GFN1-xTB (tight binding) gives InAl5P5Sb (#8) a modulus of rigidity (Hill average) of 31.21 GPa, a Hill Young's modulus E_H of 81.56 GPa, a polycrystalline Poisson's ratio ν (Hill average) of 0.307, a Vickers hardness (empirical model) of 4.712 GPa, a longitudinal sound velocity v_l (polycrystalline) of 5.892 km/s and a v_t (polycrystal) of 3.110 km/s.
HSE06+D3(BJ) gives C2N4O4Te3 (C2/c) a calculated E_gap of 1.1 eV.
MACE-MPA-0 (machine-learned potential) predicts that γ-Li3PO4 has a V/N of 10 Å^3/atom. When Li3PO4 (Pnma) is measured, the volume is 9.83 Å³/atom (diffraction).
GFN1-xTB (tight binding) predicts that Si5Ge4Sn (#44) (uniaxial strain ∥ [001]: +1.2%) has an energy difference ΔE with respect to the unstrained lattice of 0.755 meV atom⁻¹ and a uniaxial stress σ (positive in tension) of 0.868 GPa.
r2SCAN gives In3GaTe3Se (Cm) (-1.5% uniaxial strain along [010]) a density of states within about 0.2 eV of the Fermi energy of 0.402 states/eV per atom, an energy difference ΔE with respect to the unstrained lattice of 1.089 meV atom⁻¹ and a uniaxial stress σ (positive in tension) of -0.763 GPa.
HSE06 gives HfRuFeGe (F-43m) (on the lattice of TiRuFeGe) a calculated E_gap of 1.3 eV.
SG4 gives Li2ZnBr2I2 (#1) (uniaxial strain ∥ [010]: +2%) a m_e* of 0.38 mₑ.
r2SCAN50 predicts that Hf3ZrS8 (#10) has a calculated E_gap of 4.2 eV.
LDA predicts that FeRhAu (#129) (remark: doubtful: it includes the strain energy of another functional's geometry) has a formation energy of 0.1 eV per atom.
evGW0@r2SCAN gives Sc2In2As3F3 (#5) a lowest photon energy hν with α ≥ 10 μm⁻¹ of 1.925 eV, a reflectance (589 nm) of 35.23 %, an optical constant n at 589 nm of 3.778, an Im(ñ) at 589 nm of 0.711, an optical constant n at 193 nm of 1.382 and an Im(ñ) at 193 nm of 1.541.
vdW-DF3-opt2 predicts that CS2 (P42/mnm) has a calculated min. direct gap of 2.666 eV.
PET-OMat-S (machine-learned potential) predicts that LaMnSiN (#129) (ε = -3.6% along [001], all other strain components zero) has an energy difference ΔE with respect to the unstrained lattice of 16.64 meV atom⁻¹ and a uniaxial stress σ (positive in tension) of -9.665 GPa.
HSE06 predicts that BaAgTeF (#129) has a calculated E_gap of 2.6 eV.
LDA predicts that VMnFeSn (#216) has a density of states within about 0.2 eV of the Fermi energy of 0.269 states/eV per atom and an average electron speed at the Fermi level of 2.330 10⁵ m/s.
r2SCAN predicts that KZnBi (P4/nmm) has a length of lattice vector a of 4.753 Å, a lattice constant c of 8.161 Å, a density ρ of 5.645 g/cc and an average nearest-neighbor distance of 3.093 Å.
r2SCAN predicts that NbWRh6 (#164) (remark: doubtful: it includes the strain energy of another functional's geometry) has a formation energy of -0.4 eV per atom.
PBEsol gives InS (#58) (strained +2.25% in shear between [010] and [100]) a lowest photon energy hν with α ≥ 10 μm⁻¹ of 1.767 eV, a reflectance (589 nm) of 36.09 %, an optical constant n at 589 nm of 3.923, an Im(ñ) at 589 nm of 0.565, an optical constant n at 193 nm of 1.746 and an Im(ñ) at 193 nm of 2.199.
PBEsol gives NaCdF3 (#161) (uniaxial strain ∥ [11-20]: +1%) a lowest photon energy hν with α ≥ 10 μm⁻¹ of 4.820 eV, a reflectance (589 nm) of 4.416 %, an optical constant n at 589 nm of 1.532, an Im(ñ) at 589 nm of 0.000, an optical constant n at 193 nm of 1.612 and an Im(ñ) at 193 nm of 0.487.
r2SCAN gives V2TiZr2N5 (#160) (uniaxial strain ∥ [0001]: +0.75%) a density of states within about 0.2 eV of the Fermi energy of 0.505 states/eV per atom, an energy difference ΔE with respect to the unstrained lattice of 0.553 meV atom⁻¹ and a uniaxial stress σ (positive in tension) of 2.250 GPa.
PBEsol predicts that Ca3In2O6 (I4/mmm) (on the lattice of Sr3In2O6) has a calculated min. direct gap of 1.686 eV.
r2SCAN predicts that Hf3Mn4Al (#166) has an elastic tensor component C13 of 78.21 GPa, an elastic tensor component C33 of 225.6 GPa, an elastic tensor component C44 of 61.25 GPa, a largest atomic spin magnetic moment of 3.488 Bohr magnetons, a polycrystalline Poisson's ratio ν (Hill average) of 0.305 and a longitudinal sound velocity v_l (polycrystalline) of 4.426 km/s.
v2-sregTM predicts that Nb4SiC2P (P-6m2) has a calculated E_gap of 0.0 eV.
WC predicts that YHg2Ga2 (#139) (in the YZn2Ga2 lattice) has a calculated E_gap of 0.0 eV.
PBEsol gives CuAl3P2S2 (#115) (in the CuAl3P2Se2 lattice) a calculated E_gap of 1.2 eV.